* zinc-blende BP [F-43m], +2% uniaxial strain along [110], other dimensions held: BLYP computed smallest direct gap 3.268 eV; vs measured: BP (F-43m): smallest direct gap = 4.25 eV (film, photo- and electroreflectance)
* AlYO3 perovskite, uniaxial [100] strain of +2.4%: PBEsol lowest optical phonon at the zone centre (negative if imaginary) 129.4 cm⁻¹, mean electronic relative permittivity 4.144, long-wavelength refractive index (mean over directions) 2.036; vs measured: unstrained AlYO3 (Pnma): refractive index = 1.95 (298 K, Ce-activated); unstrained AlYO3 (orthorhombic distorted perovskite (Pbnm), Pnma): electronic permittivity = 3.625 (single crystal, along b, 300 K, spectroscopic ellipsometry)
* Pb2CuAs3 [Cc], (010) plane strained biaxially by +3%, remaining dimensions unchanged: r2SCAN lowest optical phonon at the zone centre (negative if imaginary) 39.15 cm⁻¹
* Sr2RuHgO6 [C2/m]: MACE-MPA-0 (machine-learned potential) volume 14.5 Å³ per atom
* RhZr2Mg [P4mm]: PBEsol formation energy -0.39 eV per atom
* Mg6SiAl [P4/mmm]: PET-MAD-S 1.6 (machine-learned potential) shear modulus (Hill average) 31.06 GPa, Young's modulus (Hill average) 76.92 GPa, elastic constant C11 81.75 GPa, elastic constant C12 35.05 GPa, elastic constant C13 29.48 GPa, elastic constant C33 89.31 GPa
* Mo6Ta [R-3m]: HSE12s density of states within about 0.2 eV of the Fermi level 0.348 states/eV per atom
* GeSi4 [I-4m2]: HISS computed band gap 1.32 eV; vs measured: Si0.8Ge0.2 (alloy, amorphous): optical gap = 1.62 eV (film, hydrogenated (a-Si1-xGex:H), glow discharge)
* NiIrWSi3 [Pmm2]: r2SCAN density of states within about 0.4 eV of the Fermi level 0.562 states/eV per atom, highest zone-centre vibration of the computed cell 377.1 cm⁻¹
* ZnCu2Cl4 [P-42m]: r2SCAN static dielectric constant 6.2
* TaNb2Cr2Mo [Cmmm], +2.4% biaxial strain in the (010) plane, other dimensions held: r2SCAN mean distance to the nearest neighbour 2.680 Å, shortest distance from Ta to its first shell of neighbours 2.655 Å, longest distance from Ta to its first shell of neighbours 3.246 Å
* CdSbO2F [P21/m]: HSE06+D3(BJ) formation energy -1.57 eV per atom
* ZnAgCuSiSTe3 [P1], biaxial ε_∥ = -0.8%, (001) plane: MACE-MPA-0 (machine-learned potential) (remark: without LO-TO splitting) highest zone-center phonon 382 cm⁻¹
* galena (PbS) [Fm-3m], uniaxial [110] strain of +1%: optB88-vdW energy relative to the unstrained cell 0.538 meV/atom, uniaxial stress, positive in tension 0.614 GPa
* Nb2Mn [I4/mcm]: HSE06 density of states within about 0.4 eV of the Fermi level 0.782 states/eV per atom, spin polarisation near the Fermi level -4.44 %, largest spin moment on one atom 3.356 μB
* ZrTe3 [P2_1/m]: HSE06+D3(BJ) volume 27.0 Å³ per atom; vs measured: volume = 28.95 Å³/atom (293 K, diffraction)
* VMoGe4 [C2/m]: PET-OMat-S (machine-learned potential) formation energy -0.13 eV per atom
* Al2Zn3Te6 [R3]: r2SCAN computed band gap 2.08 eV
* SnSi2C3 [Imm2]: PBEsol highest zone-centre vibration of the computed cell 825.9 cm⁻¹, energy of mixing from SiC and SnC in the F-43m structure 46.94 meV/atom
* CuAl2-type NiTa2: PBEsol (remark: without LO-TO splitting) highest zone-center phonon 346 cm⁻¹
* SrCaAgBi [F-43m]: LDA longitudinal speed of sound in a polycrystal 3.328 km/s, transverse speed of sound in a polycrystal 1.844 km/s, elastic Debye temperature 202.3 K
* Cu3Se2 [R32]: MACE-MPA-0 (machine-learned potential) shear modulus (Hill average) 21.22 GPa, Young's modulus (Hill average) 56.52 GPa, elastic constant C11 105.2 GPa, elastic constant C12 54.32 GPa, elastic constant C13 39.29 GPa, elastic constant C33 59.05 GPa
* Ru2Sc3Al [P4/mmm]: PBEsol elastic constant C33 157.2 GPa, elastic constant C44 60.67 GPa, Drude plasma energy (mean over directions) 5.166 eV, Drude plasma energy (in the basal plane) 5.476 eV, Drude plasma energy (along c) 4.483 eV, resistivity times mean free path, ρλ (mean over directions) 11.25 10⁻¹⁶ Ω m²
* PdPtFeTa [I-4m2], biaxial ε_∥ = +2%, (001) plane: r2SCAN volume 15.0 Å³ per atom